* tetragonal CsIF4 in I4/mcm: r2SCAN meta-GGA mean atomic volume 23.9 Å³ per atom
* monoclinic AgCu2TeO6 in C2/c: r2SCAN meta-GGA mean atomic volume 13.6 Å³ per atom
* HfTi5In6 in Immm: r2SCAN meta-GGA mean atomic volume 19.6 Å³ per atom
* hexagonal LaNpBr6 in P-6: r2SCAN+rVV10 mean atomic volume 30.3 Å³ per atom
* orthorhombic La2NiN3 in Immm: r2SCAN meta-GGA mean atomic volume 14.7 Å³ per atom
* monoclinic KTaS5 in P2_1/c: r2SCAN meta-GGA mean atomic volume 23.9 Å³ per atom [experiment: volume = 23.05 Å³/atom (diffraction)]
* orthorhombic NiIrGe2 in Pmc2_1: r2SCAN meta-GGA mean atomic volume 14.5 Å³ per atom
* orthorhombic CoRh5 in Pmmm: r2SCAN meta-GGA mean atomic volume 13.4 Å³ per atom
* tetragonal Rb2SrPa2O7 in I4/mmm: r2SCAN meta-GGA mean atomic volume 18.4 Å³ per atom
* cubic PdBi2 in Fm-3m: r2SCAN+rVV10 mean atomic volume 25.9 Å³ per atom [experiment: PdBi2 (I4/mmm): volume = 24.46 Å³/atom (diffraction)]
* antiperovskite Mn3IrN in Pm-3m: r2SCAN meta-GGA mean atomic volume 12.1 Å³ per atom [experiment: volume = 11.98 Å³/atom (diffraction)]
* Sc3ZrSb2 in P-4m2: r2SCAN meta-GGA mean atomic volume 23.3 Å³ per atom
* triclinic AmB2O4Cl in P-1: r2SCAN meta-GGA mean atomic volume 12.9 Å³ per atom
* monoclinic K3TiOF5 in Cm: r2SCAN meta-GGA mean atomic volume 16.5 Å³ per atom
* monoclinic YRhO3 in C2/c: r2SCAN meta-GGA mean atomic volume 11.7 Å³ per atom
* monoclinic Na3AmF6 in P2_1/c: r2SCAN meta-GGA mean atomic volume 14.7 Å³ per atom